Computed values

Experiment gives unstrained PtS (P42/mmc) a volume of 18.36 Å³/atom (diffraction). At the GFN1-xTB (tight binding) level, cooperite (platinous sulfide) ((001) in-plane biaxial strain of -0.75%) (remark: doubtful: it relaxed to a cell whose proportions differ from the given one's by over 8%) shows a volume of 18.5 Å^3/atom.

According to r2SCAN, SrTiNi2Zn (Amm2) (-1% biaxial strain in the (001) plane) has a volume of 18.2 Å^3/atom.

According to PBEsol, PbBrI (F$\bar{4}$3m, cubic) (under 4 GPa) has a volume of 32.5 Å^3/atom.

At the PBEsol level, SrZr3O6 (P4/mmm) shows a volume of 13.7 Å^3/atom.

In experiments on TiC (Fm-3m), the volume is 10.13 Å³/atom (diffraction). At the PBEsol level, B1 titanium(IV) carbide shows a volume of 9.9 Å^3/atom.

At the PET-OMat-S (machine-learned potential) level, MnCo3PbGa3 (R3) (-2% biaxial strain in the (0001) plane) (remark: doubtful: it relaxed to a cell whose proportions differ from the given one's by over 8%) shows a volume of 14.5 Å^3/atom.

At the PET-OMAD-S (machine-learned potential) level, Sr$_{2}$HfTiO$_{6}$ (P4/mmm, tetragonal) shows a volume of 12.8 Å^3/atom.

According to PET-OMat-S+D3(BJ) (machine-learned potential), InB$_{6}$N$_{7}$ (Fmm2, orthorhombic) has a volume of 9.7 Å^3/atom.

At the LDA level, Co2Ni (P4/nmm) shows a volume of 10.0 Å^3/atom.

According to SevenNet-0 (machine-learned potential), PtCu (P$\bar{6}$m2, hexagonal) has a volume of 14.1 Å^3/atom.

As measured, Re (P63/mmc) has a volume of 14.71 Å³/atom (diffraction). At the PBEsol level, hcp rhenium (P6$_{3}$/mmc, hexagonal) shows a volume of 14.6 Å^3/atom.

At the EAM (force field) level, CoAl$_{7}$ (P$\bar{6}$m2, hexagonal) (remark: doubtful: it relaxed to a cell whose proportions differ from the given one's by over 8%) shows a volume of 16.1 Å^3/atom.

As measured, PbBr2 (Pnma) has a volume of 30.32 Å³/atom (diffraction). According to rVV10, plumbous bromide (PbBr$_{2}$) (R$\bar{3}$m, rhombohedral) has a volume of 35.7 Å^3/atom.

At the PET-MAD-S 1.6 (machine-learned potential) level, BaSrAu10 (P6/mmm) shows a volume of 21.9 Å^3/atom.

At the PBE level, Mg$_{2}$HfGeO$_{6}$ (R3, rhombohedral) shows a volume of 10.9 Å^3/atom.

At the Stillinger-Weber (force field) level, ordered CdSe$_{0.25}$Te$_{0.75}$ (Pmm2, orthorhombic) shows a volume of 32.3 Å^3/atom.

According to LDA, ordered Sn$_{0.25}$Si$_{0.25}$Ge$_{0.5}$ (P$\bar{4}$m2, tetragonal) (-3% [100] uniaxial strain) has a volume of 23.7 Å^3/atom.

According to revTPSS, LaYLu$_{2}$O$_{6}$ (Pm, monoclinic) has a volume of 13.3 Å^3/atom.

According to LDA, Ge2Bi2Te5 (Cm) (+1.6% biaxial strain in the (001) plane) has a volume of 31.8 Å^3/atom.

According to r2SCAN, Hg$_{2}$ZnTe$_{3}$ (C2, monoclinic) ((100) in-plane biaxial strain of +2%) has a volume of 31.7 Å^3/atom.

When SnO (P4/nmm) is measured, the volume is 18.13 Å³/atom (296 K, diffraction). According to vdW-DF-cx, SnO (Pmn21) (remark: doubtful: it relaxed to a cell whose proportions differ from the given one's by over 8%) has a volume of 17.7 Å^3/atom.

In the lab, Au (Fm-3m) shows a volume of 16.96 Å³/atom (diffraction). According to r2SCAN, gold (Au) has a volume of 17.6 Å^3/atom.

According to PBE+D3(BJ), ordered InSe$_{0.75}$S$_{0.25}$ (P3m1, trigonal) has a volume of 28.4 Å^3/atom.

In the lab, unstrained SrTiO3 (Pm-3m) shows a volume of 11.91 Å³/atom (diffraction). According to rigid-ion Morse (force field), SrTiO3 (P63/mmc) (+1.2% biaxial strain in the (0001) plane) has a volume of 12.8 Å^3/atom.